{"formula": "U₃Os₃Sb₄", "sg": "#220", "case": "spin polarisation off", "xc": "r²SCAN+rVV10", "bulk modulus [GPa]": 152}
{"formula": "VMnOs₄Ge₂", "sg": "#123", "xc": "r2SCAN", "bulk modulus [GPa]": 280}
{"formula": "α-KHF₂", "sg": "#140", "xc": "PBE", "bulk modulus [GPa]": 24, "observed": "bulk modulus 25.1 GPa (powder)"}
{"formula": "VNiP", "sg": "#189", "case": "spin polarisation off", "xc": "r2SCAN", "bulk modulus [GPa]": 227}
{"formula": "CaNiGe", "sg": "#62", "case": "spin polarisation off", "xc": "r2SCAN", "bulk modulus [GPa]": 82}
{"formula": "EuOs₄B₄", "sg": "#86", "xc": "PBE", "bulk modulus [GPa]": 247}
{"formula": "full-Heusler Na₂TlSb", "xc": "r2SCAN", "bulk modulus [GPa]": 27}
{"formula": "C₃N₄", "sg": "#121", "xc": "PBE", "bulk modulus [GPa]": 371, "observed": "bulk modulus 383 GPa (single crystal, single-crystal XRD on decompression)"}
{"formula": "Ru₂SiP", "sg": "#26", "xc": "r2SCAN", "bulk modulus [GPa]": 228}
{"formula": "Sm₂CrN₃", "sg": "#71", "case": "spin polarisation off", "xc": "PBE", "bulk modulus [GPa]": 174}
{"formula": "BaMn₂Sb₂", "sg": "#139", "xc": "r2SCAN", "bulk modulus [GPa]": 40}
{"formula": "Zr₅Ni₄Al", "sg": "#83", "xc": "r2SCAN", "bulk modulus [GPa]": 141}
{"formula": "Pt2Sn3", "sg": "P63/mmc", "xc": "PBE", "bulk modulus [GPa]": 103}
{"formula": "W₃ReB₄", "sg": "#38", "xc": "r2SCAN", "bulk modulus [GPa]": 365}
{"formula": "Th₇Ru₃", "sg": "#186", "xc": "r2SCAN", "bulk modulus [GPa]": 78}
{"formula": "La₃Pb", "sg": "#221", "xc": "r2SCAN", "bulk modulus [GPa]": 41}
{"formula": "LuPd", "sg": "Pnma", "case": "no spin", "xc": "r2SCAN", "bulk modulus [GPa]": 99}
{"formula": "Ba₂ZnF₆", "sg": "#139", "xc": "r2SCAN", "bulk modulus [GPa]": 67}
{"formula": "KFe2P2", "sg": "I4/mmm", "xc": "r²SCAN+rVV10", "bulk modulus [GPa]": 44}
{"formula": "YZr₅Pb₂Se", "sg": "#38", "xc": "r2SCAN", "bulk modulus [GPa]": 103}
{"formula": "VS", "sg": "#109", "xc": "PBE", "bulk modulus [GPa]": 169}
{"formula": "NaMo₂O₄", "sg": "#11", "xc": "r²SCAN+rVV10", "bulk modulus [GPa]": 109}
{"formula": "Eu₂CuGaSn₂", "sg": "#156", "xc": "r²SCAN+rVV10", "bulk modulus [GPa]": 46}
{"formula": "EuTl₃", "sg": "#221", "xc": "r2SCAN", "bulk modulus [GPa]": 37}